First-principles data

Task: estimate the r2SCAN result for Cu4CrFeSn2S8 (I-4m2, tetragonal) (remark: doubtful).
Answer: largest spin moment on one atom 3.692 μB

Q: What does r²SCAN+rVV10 give for Ti substituting for Hf in Hf4AlP (P4/mcc) (1 in 16)?
A: The density of states within about 0.4 eV of the Fermi level is 0.565 states/eV per atom.

Q: What does SevenNet-l3i5 (machine-learned potential) give for a Ge-on-Bi substitution (Ge_Bi) in Mg-Ag-Bi compound MgAgBi (P4/nmm, tetragonal) (1/8 substitution)?
A: The substitution energy is 0.08 eV.

Q: What does HISS give for a sheet of OsO2Cl2 (I4/mmm) (2 layers) (remark: doubtful: this k-mesh is coarse for a metal)?
A: The work function is 7.49 eV.

Task: estimate the PBEsol result for the niobium chromium silicide Nb2Cr3Si (P63/mmc, hexagonal).
Answer: bulk modulus 241 GPa

Task: estimate the vdW-DF3-opt1 result for the (11-20) facet of La-Ni-Cu compound LaNiCu2 (R3m, rhombohedral) (8.2 Å thick film).
Answer: work function 3.63 eV

Q: What does PBEsol give for the Fe-Ni compound FeNi2 (Cmcm, orthorhombic)?
A: The lowest optical phonon at the zone centre (negative if imaginary) is 186.7 cm⁻¹.

Task: estimate the PBEsol result for a neutral Sb-on-In antisite (Sb_In) in indium aluminum antimonide In2Al5Sb7 (I-4m2, tetragonal) (relative to the pure elements, supercell of 28 atoms).
Answer: formation energy 1.52 eV

Q: What does PBEsol give for the (010) surface of PdNi3 (C2/m) (5.2 Å film)?
A: The magnetic moment is 0.64 μB/atom.

Task: estimate the DD-r²SCANH result for a P-on-S substitution (P_S) in RbSO4F (P-1, triclinic) (doped with 16.7% phosphorus).
Answer: computed gap between filled and empty levels 5.256 eV, net spin moment of the cell 1 μB and largest spin moment on one atom 0.464 μB

Q: What does HISS+SOC give for TiSe2 (titanium diselenide) (R-3m, rhombohedral)?
A: The computed band gap is 0.00 eV.
Experiment gives TiSe2 (1T, normal state (1x1x1), P-3m1) a band gap of 0.07 eV (300 K, earlier equilibrium experiments).

Q: What does r2SCAN give for Y substituting for Sc in ScHfPd6 (P63/mmc) (1 in 4)?
A: The density of states within about 0.4 eV of the Fermi level is 0.397 states/eV per atom.

Task: estimate the r²SCAN+rVV10 result for a Nb-on-vanadium substitution (Nb_V) (4-fold site) in scandium vanadium oxide Sc2VO5 (I-4, tetragonal) (1/5 substitution).
Answer: net spin moment of the cell 5 μB and largest spin moment on one atom 1.011 μB

Q: What does r2SCAN give for the (001) facet of V-Mn-Pd compound V2MnPd8 (C2/m, monoclinic) (11.7 Å thick film)?
A: The density of states within about 0.2 eV of the Fermi level is 0.770 states/eV per atom, the spin polarisation near the Fermi level is 49.49 % and the largest spin moment on one atom is 4.286 μB.

Task: estimate the HSE06 result for ZrO2 (zirconium dioxide) (Pbcn, orthorhombic).
Answer: formation energy -3.57 eV/atom
As measured, ZrO2 (α, monoclinic, P21/c) has a formation enthalpy of -263.04 kcal/mol (single crystal, 298.15 K).

Task: estimate the r2SCAN result for TeSeO4 (Ima2, orthorhombic).
Answer: median energy of the optical transitions 6.829 eV